DFT results

1. NbCa<sub>7</sub>Si<sub>4</sub>O<sub>17</sub>F (space group #7): r2SCAN Raman shift Δν̃ of the most intense peak 761 cm^-1, integrated intensity of the strongest Raman line as a percentage of the total 20, Raman efficiency dS/dΩ of the most intense line 48 ×10⁻⁹ per cm per sr, total Raman scattering efficiency S 240 ×10⁻⁹ per cm per sr, ⟨ε<sub>∞</sub>⟩ 2.99
2. AlGaZnTeSe<sub>3</sub> (space group #1): r2SCAN+rVV10 and r2SCAN Raman shift Δν̃ of the most intense peak 134 cm^-1, integrated intensity of the strongest Raman line as a percentage of the total 47, Raman efficiency dS/dΩ of the most intense line 2700 ×10⁻⁹ per cm per sr, total Raman scattering efficiency S 5600 ×10⁻⁹ per cm per sr, ⟨ε<sub>∞</sub>⟩ 6.73
3. MoMgTeO<sub>6</sub> (space group #18): r2SCAN+rVV10 and r2SCAN Raman shift Δν̃ of the most intense peak 979 cm^-1, integrated intensity of the strongest Raman line as a percentage of the total 25, Raman efficiency dS/dΩ of the most intense line 590 ×10⁻⁹ per cm per sr, total Raman scattering efficiency S 2300 ×10⁻⁹ per cm per sr, ⟨ε<sub>∞</sub>⟩ 4.23
4. SnCuSm<sub>3</sub>S<sub>7</sub> (space group #173): r2SCAN Raman shift Δν̃ of the most intense peak 347 cm^-1, integrated intensity of the strongest Raman line as a percentage of the total 48, Raman efficiency dS/dΩ of the most intense line 2900 ×10⁻⁹ per cm per sr, total Raman scattering efficiency S 6000 ×10⁻⁹ per cm per sr, ⟨ε<sub>∞</sub>⟩ 7.08
5. Ca2GeB2O7 (space group P-421m): r2SCAN Raman shift Δν̃ of the most intense peak 827 cm^-1, integrated intensity of the strongest Raman line as a percentage of the total 40, Raman efficiency dS/dΩ of the most intense line 51 ×10⁻⁹ per cm per sr, total Raman scattering efficiency S 130 ×10⁻⁹ per cm per sr, ⟨ε<sub>∞</sub>⟩ 3.12
6. Ge<sub>2</sub>ON<sub>2</sub> (space group #36): r2SCAN Raman shift Δν̃ of the most intense peak 211 cm^-1, integrated intensity of the strongest Raman line as a percentage of the total 61, Raman efficiency dS/dΩ of the most intense line 320 ×10⁻⁹ per cm per sr, total Raman scattering efficiency S 530 ×10⁻⁹ per cm per sr, ⟨ε<sub>∞</sub>⟩ 3.83
7. ZnN<sub>6</sub> (space group #5): r2SCAN Raman shift Δν̃ of the most intense peak 86 cm^-1, integrated intensity of the strongest Raman line as a percentage of the total 21, Raman efficiency dS/dΩ of the most intense line 280 ×10⁻⁹ per cm per sr, total Raman scattering efficiency S 1300 ×10⁻⁹ per cm per sr, ⟨ε<sub>∞</sub>⟩ 2.92
8. CuAl3As2Se2 (space group P-4m2): r2SCAN Raman shift Δν̃ of the most intense peak 135 cm^-1, integrated intensity of the strongest Raman line as a percentage of the total 37, Raman efficiency dS/dΩ of the most intense line 1100 ×10⁻⁹ per cm per sr, total Raman scattering efficiency S 2800 ×10⁻⁹ per cm per sr, ⟨ε<sub>∞</sub>⟩ 7.59
9. WZnMg<sub>2</sub>N<sub>4</sub> (space group #121): r2SCAN Raman shift Δν̃ of the most intense peak 903 cm^-1, integrated intensity of the strongest Raman line as a percentage of the total 67, Raman efficiency dS/dΩ of the most intense line 480 ×10⁻⁹ per cm per sr, total Raman scattering efficiency S 720 ×10⁻⁹ per cm per sr, ⟨ε<sub>∞</sub>⟩ 5.21
10. SrPdWO6 (space group P312): r2SCAN Raman shift Δν̃ of the most intense peak 586 cm^-1, integrated intensity of the strongest Raman line as a percentage of the total 48, Raman efficiency dS/dΩ of the most intense line 1600 ×10⁻⁹ per cm per sr, total Raman scattering efficiency S 3300 ×10⁻⁹ per cm per sr, ⟨ε<sub>∞</sub>⟩ 5.17
11. ZnSiAsP (space group #24): r2SCAN Raman shift Δν̃ of the most intense peak 327 cm^-1, integrated intensity of the strongest Raman line as a percentage of the total 26, Raman efficiency dS/dΩ of the most intense line 730 ×10⁻⁹ per cm per sr, total Raman scattering efficiency S 2800 ×10⁻⁹ per cm per sr, ⟨ε<sub>∞</sub>⟩ 10.18
12. Ag4SiO4 (space group P42/n): r2SCAN Raman shift Δν̃ of the most intense peak 279 cm^-1, integrated intensity of the strongest Raman line as a percentage of the total 45, Raman efficiency dS/dΩ of the most intense line 1500 ×10⁻⁹ per cm per sr, total Raman scattering efficiency S 3300 ×10⁻⁹ per cm per sr, ⟨ε<sub>∞</sub>⟩ 5.32
13. La<sub>2</sub>CaSe<sub>4</sub> (space group #122): r2SCAN+rVV10 and r2SCAN Raman shift Δν̃ of the most intense peak 110 cm^-1, integrated intensity of the strongest Raman line as a percentage of the total 35, Raman efficiency dS/dΩ of the most intense line 820 ×10⁻⁹ per cm per sr, total Raman scattering efficiency S 2400 ×10⁻⁹ per cm per sr, ⟨ε<sub>∞</sub>⟩ 7.65
14. Cd4OS3 (space group Pmn21): r2SCAN Raman shift Δν̃ of the most intense peak 166 cm^-1, integrated intensity of the strongest Raman line as a percentage of the total 51, Raman efficiency dS/dΩ of the most intense line 220 ×10⁻⁹ per cm per sr, total Raman scattering efficiency S 440 ×10⁻⁹ per cm per sr, ⟨ε<sub>∞</sub>⟩ 5.58
15. Sr2NdSbO6 (space group P21/c): r2SCAN Raman shift Δν̃ of the most intense peak 718 cm^-1, integrated intensity of the strongest Raman line as a percentage of the total 31, Raman efficiency dS/dΩ of the most intense line 100 ×10⁻⁹ per cm per sr, total Raman scattering efficiency S 320 ×10⁻⁹ per cm per sr, ⟨ε<sub>∞</sub>⟩ 3.78
16. Al<sub>2</sub>ZnSe<sub>3</sub>S (space group #1): r2SCAN Raman shift Δν̃ of the most intense peak 141 cm^-1, integrated intensity of the strongest Raman line as a percentage of the total 33, Raman efficiency dS/dΩ of the most intense line 490 ×10⁻⁹ per cm per sr, total Raman scattering efficiency S 1500 ×10⁻⁹ per cm per sr, ⟨ε<sub>∞</sub>⟩ 5.41
17. SrGeOSe<sub>2</sub> (space group #19): r2SCAN Raman shift Δν̃ of the most intense peak 193 cm^-1, integrated intensity of the strongest Raman line as a percentage of the total 37, Raman efficiency dS/dΩ of the most intense line 1200 ×10⁻⁹ per cm per sr, total Raman scattering efficiency S 3200 ×10⁻⁹ per cm per sr, ⟨ε<sub>∞</sub>⟩ 4.61
18. NH4NaSO4·2H2O (space group P212121): r2SCAN+rVV10 and r2SCAN Raman shift Δν̃ of the most intense peak 977 cm^-1, integrated intensity of the strongest Raman line as a percentage of the total 14, Raman efficiency dS/dΩ of the most intense line 37 ×10⁻⁹ per cm per sr, total Raman scattering efficiency S 270 ×10⁻⁹ per cm per sr, ⟨ε<sub>∞</sub>⟩ 2.16
19. YF<sub>3</sub> (space group #165): r2SCAN Raman shift Δν̃ of the most intense peak 420 cm^-1, integrated intensity of the strongest Raman line as a percentage of the total 24, Raman efficiency dS/dΩ of the most intense line 13 ×10⁻⁹ per cm per sr, total Raman scattering efficiency S 56 ×10⁻⁹ per cm per sr, ⟨ε<sub>∞</sub>⟩ 2.65 [experiment: YF3 (Pnma): electronic permittivity = 2.289 (along a, 295 K, polarized infrared reflectance)]
20. ScMg<sub>2</sub>SbO<sub>6</sub> (space group #146): r2SCAN Raman shift Δν̃ of the most intense peak 721 cm^-1, integrated intensity of the strongest Raman line as a percentage of the total 35, Raman efficiency dS/dΩ of the most intense line 100 ×10⁻⁹ per cm per sr, total Raman scattering efficiency S 290 ×10⁻⁹ per cm per sr, ⟨ε<sub>∞</sub>⟩ 3.68
21. AuCl (space group I41/amd): r2SCAN+rVV10 and r2SCAN Raman shift Δν̃ of the most intense peak 293 cm^-1, integrated intensity of the strongest Raman line as a percentage of the total 88, Raman efficiency dS/dΩ of the most intense line 860 ×10⁻⁹ per cm per sr, total Raman scattering efficiency S 980 ×10⁻⁹ per cm per sr, ⟨ε<sub>∞</sub>⟩ 5.24
22. Ba12Cl5F19 (space group P-62m): r2SCAN Raman shift Δν̃ of the most intense peak 222 cm^-1, integrated intensity of the strongest Raman line as a percentage of the total 20, Raman efficiency dS/dΩ of the most intense line 13 ×10⁻⁹ per cm per sr, total Raman scattering efficiency S 66 ×10⁻⁹ per cm per sr, ⟨ε<sub>∞</sub>⟩ 2.61
23. KMgP3O9 (space group P-6c2): r2SCAN Raman shift Δν̃ of the most intense peak 1188 cm^-1, integrated intensity of the strongest Raman line as a percentage of the total 29, Raman efficiency dS/dΩ of the most intense line 37 ×10⁻⁹ per cm per sr, total Raman scattering efficiency S 130 ×10⁻⁹ per cm per sr, ⟨ε<sub>∞</sub>⟩ 2.34
24. BaGe<sub>2</sub>O<sub>5</sub> (space group #64): r2SCAN Raman shift Δν̃ of the most intense peak 537 cm^-1, integrated intensity of the strongest Raman line as a percentage of the total 19, Raman efficiency dS/dΩ of the most intense line 68 ×10⁻⁹ per cm per sr, total Raman scattering efficiency S 350 ×10⁻⁹ per cm per sr, ⟨ε<sub>∞</sub>⟩ 3.77
25. MgAl2Te4 (space group I-42m): r2SCAN+rVV10 and r2SCAN Raman shift Δν̃ of the most intense peak 102 cm^-1, integrated intensity of the strongest Raman line as a percentage of the total 56, Raman efficiency dS/dΩ of the most intense line 2700 ×10⁻⁹ per cm per sr, total Raman scattering efficiency S 4900 ×10⁻⁹ per cm per sr, ⟨ε<sub>∞</sub>⟩ 6.39
26. Ba2LaSbO6 (space group R-3): r2SCAN Raman shift Δν̃ of the most intense peak 527 cm^-1, integrated intensity of the strongest Raman line as a percentage of the total 32, Raman efficiency dS/dΩ of the most intense line 100 ×10⁻⁹ per cm per sr, total Raman scattering efficiency S 330 ×10⁻⁹ per cm per sr, ⟨ε<sub>∞</sub>⟩ 4.01
27. Sb<sub>3</sub>AsS<sub>6</sub> (space group #26): r2SCAN+rVV10 and r2SCAN Raman shift Δν̃ of the most intense peak 59 cm^-1, integrated intensity of the strongest Raman line as a percentage of the total 18, Raman efficiency dS/dΩ of the most intense line 25000 ×10⁻⁹ per cm per sr, total Raman scattering efficiency S 140000 ×10⁻⁹ per cm per sr, ⟨ε<sub>∞</sub>⟩ 11.48
28. Sr<sub>4</sub>O<sub>4</sub>Se<sub>3</sub> (space group #6): r2SCAN Raman shift Δν̃ of the most intense peak 714 cm^-1, integrated intensity of the strongest Raman line as a percentage of the total 31, Raman efficiency dS/dΩ of the most intense line 470 ×10⁻⁹ per cm per sr, total Raman scattering efficiency S 1500 ×10⁻⁹ per cm per sr, ⟨ε<sub>∞</sub>⟩ 4.18
29. SnZnAsP (space group #9): r2SCAN Raman shift Δν̃ of the most intense peak 209 cm^-1, integrated intensity of the strongest Raman line as a percentage of the total 26, Raman efficiency dS/dΩ of the most intense line 7100 ×10⁻⁹ per cm per sr, total Raman scattering efficiency S 27000 ×10⁻⁹ per cm per sr, ⟨ε<sub>∞</sub>⟩ 11.92
30. y-Y<sub>2</sub>Si<sub>2</sub>O<sub>7</sub>: r2SCAN Raman shift Δν̃ of the most intense peak 927 cm^-1, integrated intensity of the strongest Raman line as a percentage of the total 15, Raman efficiency dS/dΩ of the most intense line 21 ×10⁻⁹ per cm per sr, total Raman scattering efficiency S 140 ×10⁻⁹ per cm per sr, ⟨ε<sub>∞</sub>⟩ 3.08
31. NiAs-type RhTe: r2SCAN Raman shift Δν̃ of the most intense peak 140 cm^-1
32. Pd<sub>4</sub>Zr<sub>3</sub>Sb<sub>4</sub> (space group #121): r2SCAN Raman shift Δν̃ of the most intense peak 202 cm^-1, integrated intensity of the strongest Raman line as a percentage of the total 20, Raman efficiency dS/dΩ of the most intense line 2300 ×10⁻⁹ per cm per sr, total Raman scattering efficiency S 11000 ×10⁻⁹ per cm per sr, ⟨ε<sub>∞</sub>⟩ 17.10